Computed values

crystal  space group  theory  cell volume per atom [A^3/atom]  experimental value
Al$_2$InO$_8$ScZn$_2$  Pm  SevenNet-l3i5 (machine-learned potential)  11  -
alpha-tellurium monoiodide  -  PBE+D3(BJ)  38  volume = 38.50 Å³/atom (diffraction)
CeO$_8$Zr$_3$  Pm$\bar{3}$m  PBEsol  11  -
tetragonal platinum(II) oxide  -  PET-OMat-S (machine-learned potential)  13  volume = 12.34 Å³/atom (diffraction)
BaBiLi  P$\bar{6}$m2  SevenNet-0 (machine-learned potential)  34  -
yttrium niobate  P2/c  MACE-MPA-0 (machine-learned potential)  13  YNbO4 (C2/c): volume = 12.36 Å³/atom (diffraction)
N$_2$NbV  P$\bar{6}$m2  PBE  10  -
alpha-cristobalite silica  P4$_3$2$_1$2  MACE-MPA-0 (machine-learned potential)  16  volume = 14.36 Å³/atom (301 K, diffraction)
GeO$_{12}$Si$_2$Sn$_3$  P2  MACE-MPA-0 (machine-learned potential)  15  -
thortveitite-type cadmium pyrovanadate  -  r2SCAN  14  Cd2V2O7 (P-1): volume = 12.79 Å³/atom (296 K, diffraction)
HfNbVTiO₈  Pmmm, No. 47  MACE-MPA-0 (machine-learned potential)  12  -
AgCsF$_6$GaK  F$\bar{4}$3m  SevenNet-0 (machine-learned potential)  17  -
Pb$_4$S$_4$SeSn$_2$Te  C2  PBEsol  27  -
Cu$_2$Ge$_2$La  I4/mmm  SevenNet-l3i5 (machine-learned potential)  18  -
C54 titanium disilicide  Fddd  PBE  14  volume = 14.14 Å³/atom (diffraction)
strontium zinc oxide  Pnma  rigid-ion Morse (force field)  14  volume = 13.90 Å³/atom (diffraction)
Al$_8$As$_3$P$_4$Sb  R3m  PET-MAD-S 1.6 (machine-learned potential)  22  -
GeSi$_3$Sn$_2$  Imm2  PET-MAD-S 1.6 (machine-learned potential)  25  -
scheelite-type LuVO4  I41/a  SevenNet-l3i5 (machine-learned potential)  12  LuVO4 (I41/amd): volume = 12.80 Å³/atom (298 K, diffraction)
Pb3Sn2Se3S2  Cm  r2SCAN  28  -
Ga$_2$PSb  Cm  PBEsol  24  -
Zr2Co2BiSb  P-4m2  PET-OMat-S (machine-learned potential)  20  -
Si6Ge3CSn2  P1  PET-OMat-S (machine-learned potential)  21  -
Ta2VC3  Immm  PBE  11  -